## tetragonal Y2AsBi (P4/nmm, #129)
PET-MAD-S 1.6 (machine-learned potential) results
minimum optical phonon frequency ω_min at the Γ point (imaginary modes negative): -30.24 1/cm

## tetragonal LaRh2B2P (I4/mmm, #139)
DFT-r2SCAN results
minimum optical phonon frequency ω_min at the Γ point (imaginary modes negative): -80.56 1/cm

## tetragonal Li2MgSiSe4 (I-4, #82)
DFT-r2SCAN results
mean atomic volume: 23.8 Å^3/atom

## L12 FePd3 (Pm-3m), at 10 GPa
DFT-HSE06 results
remark: without LO-TO splitting
top zone-centre optical mode: 245 1/cm

## tetragonal GeSi2 (I41/amd, #141), at p = 1 GPa
DFT-r2SCAN results
relative change in volume ΔV/V_0: -1.090 %

## orthorhombic Al2NP (Pmn21, #31), biaxially strained by +3% in the (001) plane, cell otherwise fixed
GW (G0W0 from r2SCAN) results
calculated direct gap E_g,dir: 1.369 eV

## orthorhombic MgSc3O (Pmmm, #47)
DFT-HSE06 results
mean atomic volume: 18.6 Å^3/atom

## La4Se3O4 (Amm2)
DFT-PBEsol results
mean atomic volume: 20.4 Å^3/atom
experiment: volume = 21.19 Å³/atom (diffraction)